Q: What does DFT (r2SCAN) give for Bi3Mn4Sb in P63/mmc?
A: The magnetic moment is 1.95 Bohr magnetons per atom.

Q: What does r2SCAN+rVV10 give for TaNi6Al in P63/mmc?
A: The magnetic moment is 0.00 Bohr magnetons per atom.

Task: estimate the DFT (PBE) result for dilithium manganese silicate in Cmc21.
Answer: magnetic moment 0.00 Bohr magnetons per atom

Task: estimate the r2SCAN+rVV10 result for CdZrMg2 in R-3.
Answer: magnetic moment 0.06 Bohr magnetons per atom

Q: What does DFT (PBE) give for RbSbS2 in P-1?
A: The magnetic moment is 0.00 Bohr magnetons per atom.

Task: estimate the DFT (r2SCAN) result for HfPt in Pnma.
Answer: magnetic moment 0.00 Bohr magnetons per atom

Task: estimate the DFT (PBE) result for LaCa4SbAs2 in I4/mcm.
Answer: magnetic moment 0.00 Bohr magnetons per atom

Task: estimate the DFT (PBE) result for Mg10Si2Sb2Te3 in C2.
Answer: magnetic moment 0.00 Bohr magnetons per atom

Task: estimate the r2SCAN+D4 result for C2N2Cl2 in Immm.
Answer: magnetic moment 0.00 Bohr magnetons per atom

Task: estimate the r2SCAN+U+rVV10 result for CrInF5 in C2/c (remark: the magnetic order is undecided).
Answer: magnetic moment 0.57 Bohr magnetons per atom

Q: What does DFT (r2SCAN) give for HgAg2GeTe4 in I-42m?
A: The magnetic moment is 0.00 Bohr magnetons per atom.

Q: What does r2SCAN+U give for MoVCr2O8 in P1?
A: The magnetic moment is 0.00 Bohr magnetons per atom.

Q: What does r2SCAN+rVV10 give for PtGeTe2Br2 in P3m1?
A: The magnetic moment is 0.00 Bohr magnetons per atom.

Q: What does DFT (r2SCAN) give for pyrite-type silicon diarsenide in Pa-3?
A: The magnetic moment is 0.00 Bohr magnetons per atom.

Q: What does DFT (r2SCAN) give for LiRhSi in P63/mmc?
A: The magnetic moment is 0.00 Bohr magnetons per atom.

In the lab, EuPtSi3 (I4mm) shows a saturation moment per atom of 1.36 μB (tetragonal BaNiSn3-type, single crystal, in a saturating field, 2 K, magnetization).
Task: estimate the DFT (PBE) result for EuPtSi3 in I4mm.
Answer: magnetic moment 0.00 Bohr magnetons per atom

Task: estimate the DFT (r2SCAN) result for Eu-124 (Cu4EuBa2O8).
Answer: magnetic moment 0.00 Bohr magnetons per atom

Task: estimate the hybrid DFT (HSE06) result for Cu3PS4 in I-42m.
Answer: magnetic moment 0.00 Bohr magnetons per atom

Q: What does DFT (PBE) give for K6Sb7As7 in P3?
A: The magnetic moment is 0.00 Bohr magnetons per atom.

Q: What does r2SCAN+rVV10 give for TiScCsO4 in P21/m?
A: The magnetic moment is 0.00 Bohr magnetons per atom.

Task: estimate the DFT (PBE) result for chromium(II) hydride in Fm-3m.
Answer: magnetic moment 0.00 Bohr magnetons per atom

Q: What does DFT (PBE) give for Fe2ThSi2 in I4/mmm?
A: The magnetic moment is 0.00 Bohr magnetons per atom.

Task: estimate the r2SCAN+U+rVV10 result for VBa2O4 in I4/mmm.
Answer: magnetic moment 0.00 Bohr magnetons per atom

Q: What does DFT (r2SCAN) give for AcCaF5 in I41md?
A: The magnetic moment is 0.00 Bohr magnetons per atom.

Q: What does DFT (r2SCAN) give for CoMn2Ge2 in Pnma?
A: The magnetic moment is 1.54 Bohr magnetons per atom.

Task: estimate the r2SCAN+rVV10 result for YCs3Br6 in P42/m.
Answer: magnetic moment 0.00 Bohr magnetons per atom

Q: What does DFT (r2SCAN) give for Ac2CaS4 in Pbam?
A: The magnetic moment is 0.00 Bohr magnetons per atom.

Task: estimate the r2SCAN+rVV10 result for AuBi2O4Br in P4/mbm.
Answer: magnetic moment 0.00 Bohr magnetons per atom

Q: What does DFT (r2SCAN) give for lanthanum diarsenide in C2/m?
A: The magnetic moment is 0.00 Bohr magnetons per atom.

Q: What does DFT (r2SCAN) give for Sn2V5Si in I4/mcm?
A: The magnetic moment is 0.00 Bohr magnetons per atom.

Q: What does DFT (r2SCAN) give for InAu5Pr3 in P63/mcm (remark: 4f moments left out)?
A: The magnetic moment is 0.00 Bohr magnetons per atom.

Task: estimate the DFT (PBE) result for Cr2CdO5 in C2/c.
Answer: magnetic moment 0.50 Bohr magnetons per atom